DFT results

HSE12s run on rhombohedral Li2TeI6 [R-3, No. 148] finished: conduction-band effective mass = 1.29 mₑ
CHGNet 0.3.0 (machine-learned potential) run on rhombohedral ScCr2AlO6 [R3, No. 146], uniaxial strain ∥ [0001]: +0.8% finished: cell volume per atom = 10.3 Å^3/atom
r2SCAN run on tetragonal NaNbO3 [P4mm, No. 99], +5.4% shear deformation between [001] and [110] finished: ΔE vs. the undeformed cell = 5.516 meV atom⁻¹, shear component of the stress tensor = 3.011 GPa
rev-vdW-DF2 run on trigonal Ta2HfS2Se4 [P3m1, No. 156], pressure: 2 GPa finished: cell volume per atom = 21.6 Å^3/atom
rVV10 run on tetragonal Mn4Fe3Ni [I4/mmm, No. 139] finished: density of states N(E) averaged over approximately E_F ± 0.2 eV = 1.078 states/eV per atom, spin polarization near E_F = 60.00 %, Hill-averaged shear modulus G_H = 91.90 GPa, VRH-averaged elastic modulus E = 237.9 GPa, elastic stiffness constant C11 = 350.1 GPa, elastic stiffness constant C12 = 65.56 GPa
HSE06+BSE run on cubic BaSiF6 [Fm-3m, No. 225] finished: binding energy of the lowest Q = 0 exciton = 2.058 eV, BSE refractive index at 589 nm = 1.348
r2SCAN run on YNi2B2 [Fddd], +2% uniaxial strain along [001], other dimensions held finished: average nearest-neighbour interatomic distance = 2.131 Å, minimum first-shell distance around Y = 2.850 Å, distance from yttrium to the furthest atom in its first coordination sphere = 3.586 Å
MACE-MPA-0 (machine-learned potential) run on tetragonal NiPd2Fe [P4/mmm, No. 123] finished: Hill-averaged shear modulus G_H = 78.70 GPa, VRH-averaged elastic modulus E = 204.8 GPa, elastic stiffness constant C11 = 252.3 GPa, elastic stiffness constant C12 = 137.8 GPa, elastic stiffness constant C13 = 141.0 GPa, elastic stiffness constant C33 = 208.9 GPa
r2SCAN+D3(BJ) run on trigonal Ti3SSe3Te2 [P3m1, No. 156] finished: density of states N(E) averaged over approximately E_F ± 0.2 eV = 0.337 states/eV per atom
PBEsol run on KLiTlBi [R3m] finished: cell volume per atom = 32.5 Å^3/atom
PBEsol run on tetragonal V5MnSi2 [P-4m2, No. 115] finished: density of states N(E) averaged over approximately E_F ± 0.2 eV = 0.698 states/eV per atom
PBEsol run on H4MnO2Cl2 [C2/m], +3% uniaxial strain along [001], other dimensions held (remark: not the ground state) finished: maximum site-projected spin moment = 4.466 μ_B, ΔE vs. the undeformed cell = 1.208 meV atom⁻¹, uniaxial normal stress (compression negative) = 1.324 GPa
PBEsol run on monoclinic Y4CoCuPd [P2/m, No. 10] finished: enthalpy of formation = -0.29 eV atom⁻¹
PBEsol run on tetragonal MgMnSe2 [P-4m2, No. 115], biaxially strained by -1% in the (001) plane finished: unit cell dimension a = 4.124 Å, unit-cell parameter c = 5.915 Å, density ρ = 3.916 g/cm3, average nearest-neighbour interatomic distance = 2.524 Å, minimum first-shell distance around Mn = 2.510 Å, distance from manganese to the furthest atom in its first coordination sphere = 2.510 Å
PET-OMAD-S+D3(BJ) (machine-learned potential) run on monoclinic SnTeS4 [P2/m, No. 10] finished: K_0 = 39 GPa
LDA run on NbW2Pt2Al4 [C222] (remark: doubtful: the average over energy may be far from the value at the Fermi level itself, and can even change the other way) finished: density of states N(E) averaged over approximately E_F ± 0.2 eV = 0.720 states/eV per atom
PET-OMAD-S (machine-learned potential) run on rhombohedral ordered Sc0.4In0.4Al0.2N [R3m, No. 160] finished: elastic stiffness constant C44 = 108.0 GPa, Hill-averaged Poisson ratio = 0.240, polycrystalline P-wave velocity = 7.537 km/s, polycrystalline transverse sound velocity = 4.410 km/s, Debye temperature from elastic constants = 651.8 K
HSE06 run on tetragonal PbGe4SiN8 [I-4, No. 82] finished: calculated direct gap E_g,dir = 2.823 eV
r2SCAN+D3(BJ) run on monoclinic C2H9N11O8 [C2/c, No. 15], pressure: 1 GPa (remark: doubtful: two programs disagree under rVV10) finished: directional harmonic mean hole mass ⟨1/m_h*⟩⁻¹ = 4.897 mₑ
BEEF-vdW run on cubic Tl2WBr6 [Fm-3m, No. 225] finished: cell volume per atom = 34.1 Å^3/atom
HSE06 run on rhombohedral K2MnGeF6 [R-3, No. 148], 120° spiral magnetic order finished: calculated bandgap energy = 4.41 eV
vdW-DF3-opt2 run on rhombohedral Zr5Se8 [R-3m, No. 166], fixed Zr5S8 cell finished: density of states N(E) averaged over approximately E_F ± 0.4 eV = 0.386 states/eV per atom
r2SCAN run on hexagonal YNi2Ga [P6_3/mmc, No. 194] finished: unit cell dimension a = 4.109 Å, unit-cell parameter c = 8.902 Å, density ρ = 7.041 g/cm3, average nearest-neighbour interatomic distance = 2.509 Å, minimum first-shell distance around Ga = 2.429 Å, distance from gallium to the furthest atom in its first coordination sphere = 2.429 Å
SCAN run on trigonal TiMoSiC3 [P3m1, No. 156] finished: calculated bandgap energy = 0.00 eV
PBEsol run on tetragonal CdCN2 [I-42d, No. 122] finished: cell volume per atom = 16.8 Å^3/atom; vs observed: CdCN2 (R-3m): volume 13.10 Å³/atom (diffraction)
r2SCAN run on orthorhombic Cd2CrAlO5 [Ima2, No. 46] finished: maximum site-projected spin moment = 2.830 μ_B
r2SCAN run on TaRu2RhAl2 [P4mm] finished: cell volume per atom = 14.3 Å^3/atom
SevenNet-0 (machine-learned potential) run on Y3Pt2Hg3 [P-62m] finished: cell volume per atom = 23.5 Å^3/atom
LDA run on trigonal CsGaCdCl6 [P312, No. 149] finished: Hill-averaged shear modulus G_H = 7.16 GPa, VRH-averaged elastic modulus E = 19.83 GPa, elastic stiffness constant C11 = 40.81 GPa, elastic stiffness constant C12 = 25.98 GPa, elastic stiffness constant C13 = 22.68 GPa
r2SCAN run on orthorhombic MnSO4 [Cmcm, No. 63], biaxially strained by -1.2% in the (001) plane finished: maximum site-projected spin moment = 4.202 μ_B, ΔE vs. the undeformed cell = 1.492 meV atom⁻¹, average in-plane stress (tensile positive) = -1.664 GPa; vs observed: unstrained MnSO4 (Cmcm): ordered moment 4.8 μB (for Mn, 4.2 K, neutron powder diffraction)
MVS run on La3NiGa5 [P-62m] finished: calculated bandgap energy = 0.00 eV
r2SCAN run on tetragonal Ba2Zn2AsSbF2 [P4mm, No. 99] finished: cell volume per atom = 23.0 Å^3/atom